According to PBEsol+SOC, Ti2PdNi (space group Pm, no. 6) has a density of electronic states g(E) within roughly 0.2 eV on either side of the Fermi level of 1.066 states/eV per atom. According to PET-OMAD-S (machine-learned potential), chalcopyrite ZnGeP2 (space group I-42d) (+1% uniaxial strain along [110]) has a volume per atom of 19.8 Å³ per atom. In the lab, unstrained ZnGeP2 (I-42d) shows a volume of 20.05 Å³/atom (diffraction). At the SCAN level, Mo2CdCaO8 (space group I-4, no. 82) (remark: doubtful) shows a reciprocal of the direction-averaged inverse hole effective mass of 2.249 m_0. According to PBEsol, Ti2GeAs3 (space group P-4m2, no. 115) (remark: without LO-TO splitting) has a top zone-centre optical mode of 288 cm^-1. According to PBEsol, ZrSnSe2S2 (space group P-4) (+1.6% biaxial strain in the (110) plane) has an E_strain of 1.021 meV/atom and an average in-plane stress (σxx + σyy)/2 (tensile > 0) of 0.465 GPa. At the r2SCAN+D3(BJ) level, NaAs4N3O6 (space group P6/mmm, no. 191) shows an electron effective mass m* of 0.41 m_0. At the rVV10 level, UAs (space group Pm-3m) shows a magnetization M of 1.43 μB/atom. At the PBEsol level, Mn8Cr (space group I4/mmm) shows a density of 8.587 g/cm3, a mean NN distance of 2.380 Å, a lattice parameter along the a axis of 8.297 Å, a c-axis length of 2.761 Å and a mean distance between the Mn site and its first-shell neighbors of 2.495 Å.